DFT results

orthorhombic AlPO4 (Cmcm), neutral P vacancy defect, 48-atom cell, from the pure elements
functional: r²SCAN
defect formation enthalpy ΔH_f: 15.20 eV

gamma-InSe (R3m), Au at the In position (site 2 of 2), 1 in 14
functional: PET-OMat-S (machine-learned potential)
remark: doubtful: it includes the strain energy of another functional's geometry
energy of substitution: 1.78 eV

Ti4Co7Ge6 (Im-3m), Li substituting for Ti, 1 in 8
functional: GGA-PBEsol
density of electronic states g(E) within roughly 0.4 eV on either side of the Fermi level: 0.588 states/eV per atom

monoclinic PdNb2S2Se4 (C2/m), neutral O in an interstitial position, 27-atom cell, from the pure elements
functional: rVV10
defect formation enthalpy ΔH_f: -0.60 eV

tetragonal Mg5Sc4 (I4/mmm), neutral Mg vacancy defect (next to 8 Mg and 4 Sc), 27-atom cell
functional: HISS
remark: doubtful: the average over energy may be far from the value at the Fermi level itself, and can even change the other way
density of electronic states g(E) within roughly 0.4 eV on either side of the Fermi level: 0.634 states/eV per atom

trigonal BaIrGaO6 (P312), (11-20)-oriented surface, 10.4 Å film
functional: LDA
ionization potential: 5.74 eV

monoclinic Na2BaSrB2O6 (Cm)
functional: LDA
remark: doubtful: it includes the strain energy of another functional's geometry
mixing enthalpy with respect to C2/m NaBaBO3 and C2/m NaSrBO3: 5.748 meV per atom

HfZr7Fe2Ni2As4 (Cm)
functional: BEEF-vdW
remark: doubtful: it includes the strain energy of another functional's geometry
mixing enthalpy with respect to Pm Zr4FeNiAs2 and Pm Hf4FeNiAs2: -3.819 meV per atom

HfZr4BN4 (Cm)
functional: r²SCAN
remark: doubtful
ΔE_f: -1.77 eV per atom

orthorhombic BaIr2Ga3 (Cmcm), In at the Ga position (6-fold site), 1 in 12
functional: WC
density of electronic states g(E) within roughly 0.4 eV on either side of the Fermi level: 0.438 states/eV per atom

rhombohedral CsLaTe2 (R-3m), (11-20)-oriented surface, 9.4 Å film
functional: r²SCAN
conduction band minimum below the vacuum level: 2.38 eV

orthorhombic Hf2Fe2Ir4Co3NiGa4 (Fmm2)
functional: BEEF-vdW
remark: doubtful: it includes the strain energy of another functional's geometry
mixing enthalpy with respect to P-4m2 HfFeIr2Co2Ga2 and P-4m2 HfFeIr2Ni2Ga2: -2.110 meV per atom

orthorhombic Rb2PdP2 (Cmcm), (100)-oriented surface, 13.0 Å film
functional: HSE06
calculated minimum direct band gap: 1.016 eV

CaLa (P4/nmm)
functional: r²SCAN
volume per atom: 40.4 Å^3/atom

cubic Ni2As (Fm-3m), (111)-oriented surface, 6.2 Å film
functional: GGA-PBEsol
E_vac − E_F: 4.53 eV

Zn2InAl2, (100) film, about 10 Å thick (on the ordered crystal's own axes), with Mg for the outermost In
functional: AM05
remark: doubtful
density of electronic states g(E) within roughly 0.2 eV on either side of the Fermi level: 0.472 states/eV per atom

Bi2Sb4S2Te7 (P3m1), Cl substituting for Te (site 5 of 7), 1 in 21
functional: r²SCAN+rVV10
remark: doubtful: the cells may differ in a second way, such as a distortion that only some of them made, so their differences needn't come from the stated change
energy of substitution: -0.72 eV

cubic PdPS (P2_13)
functional: LDA
calculated E_gap: 0.00 eV
measured: PdPS (Pbcn): band gap = 1.45 eV

triclinic Fe3RuGa2 (P1)
functional: r²SCAN
ρ_calc: 8.683 g/cm3
mean nearest-neighbor separation: 2.522 Å
a-axis length: 5.150 Å
lattice constant b: 5.160 Å
lattice parameter c: 6.296 Å
average distance d_avg from Fe to the 10 nearest atoms: 2.599 Å

monoclinic Ti5Nb3CN7 (Cm), Ta at the Nb position (site 2 of 2), 1 in 6
functional: MACE-MPA-0 (machine-learned potential)
energy of substitution: -0.13 eV

rhombohedral RbDyO2 (R-3m), Ca at the Dy position, 1 in 7
functional: HSE06
net magnetic moment of the simulation cell (spin only): 31 μ_B
highest spin magnetic moment among all atomic sites: 4.995 μ_B

orthorhombic Ca2AgIn (Pmma), (100)-oriented surface, 10.5 Å film
functional: HSE06
calculated E_gap: 0.00 eV

monoclinic V4Co3Pd3 (Pm)
functional: AM05
density of electronic states g(E) within roughly 0.4 eV on either side of the Fermi level: 1.309 states/eV per atom
electron spin polarization in an energy window around E_F: 0.12 %
highest spin magnetic moment among all atomic sites: 0.055 μ_B

orthorhombic Ag2GeTe3 (Imm2)
functional: GGA-PBEsol
ΔE_f: -0.02 eV per atom

FeCo4, (0001) film, about 8 Å thick ({111} on the underlying cubic axes), with Ni for the outermost Co
functional: rev-vdW-DF2+SOC
E_vac − E_F: 4.61 eV

monoclinic Pt6NbAl8 (Cm), close pair
functional: r²SCAN+SOC
density of electronic states g(E) within roughly 0.4 eV on either side of the Fermi level: 0.314 states/eV per atom

orthorhombic CdTe (Pnma)
functional: HSE06
a-axis length: 7.523 Å
lattice constant b: 4.814 Å
lattice parameter c: 8.044 Å
ρ_calc: 5.472 g/cm3
mean nearest-neighbor separation: 2.814 Å
shortest interatomic contact: 2.814 Å
measured: CdTe (cubic, F-43m): density = 5.87 g/cm³ (300 K)

Mg2SiGeO6 (C2/m)
functional: MACE-MPA-0 (machine-learned potential)
ΔE_f: -2.41 eV per atom

monoclinic CsAuCdSe2 (C2/m), neutral Au vacancy defect, 30-atom cell, from the pure elements
functional: GGA-PBEsol
defect formation enthalpy ΔH_f: 1.17 eV

tetragonal Y2Ir4CuP3 (P-4m2), S at the P position (4-fold site), 1 in 12
functional: r²SCAN
remark: doubtful: the average over energy may be far from the value at the Fermi level itself, and can even change the other way
density of electronic states g(E) within roughly 0.4 eV on either side of the Fermi level: 0.346 states/eV per atom

monoclinic Al5InGa2Te4Se4 (Pm)
functional: r²SCAN+D3(BJ)
calculated E_gap: 1.10 eV

monoclinic Sc4Pb5Ge3 (Cm)
functional: HSE06
volume per atom: 23.1 Å^3/atom